First-principles data

SnGeTe<sub>2</sub>, two-dimensional (2D) nanosheet, ε<sub>biax</sub> = +4% in plane / DFT-HSE06 / calculated min. direct gap: 1.327 eV
orthorhombic RbNbO<sub>3</sub> [Amm2], in the KNbO<sub>3</sub> lattice / AM05 / calculated min. direct gap: 2.775 eV
GaAlN2 [P3m1], +1% biaxial strain in the (10-10) plane / HSE06@PBE / calculated min. direct gap: 3.733 eV
trigonal Sn<sub>3</sub>N<sub>4</sub> [P31c] / HSE06@PBE / calculated min. direct gap: 1.457 eV; vs experiment: Sn3N4 (γ, spinel, Fd-3m): band gap 1.55 eV
monoclinic Sn<sub>4</sub>S<sub>7</sub>Se [Pm] / HSE06@PBE / calculated min. direct gap: 1.660 eV
tetragonal CdHfAs<sub>2</sub>O<sub>8</sub> [I-4m2], -2.4% (001) biaxial strain / DFT-PBE / calculated min. direct gap: 3.183 eV
tetragonal AlNbO<sub>4</sub> [P-4m2] / DFT (LDA) / calculated min. direct gap: 2.146 eV
trigonal Al<sub>2</sub>PSb [P3m1] / optB88-vdW / calculated min. direct gap: 0.266 eV
monoclinic ZrSi<sub>2</sub>N<sub>4</sub> [Pm], +1% uniaxial strain parallel to [100] / DFT-PBE / calculated min. direct gap: 2.257 eV
tetragonal MgSb<sub>2</sub>O<sub>6</sub> [P4<sub>2</sub>/mnm] / PBE+D3(BJ) / calculated min. direct gap: 1.278 eV; vs experiment: band gap 4.05 eV (powder, UV-vis diffuse reflectance)
monoclinic TiWO<sub>5</sub> [Pm], in the HfWO<sub>5</sub> lattice / HSEsol / calculated min. direct gap: 2.439 eV
monoclinic HfWO<sub>4</sub> [Pc], -2.25% (100) biaxial strain, out-of-plane dimension fixed / DFT-PBE (remark: doubtful: the gap is so narrow that the bands may be crossed or inverted) / calculated min. direct gap: 0.253 eV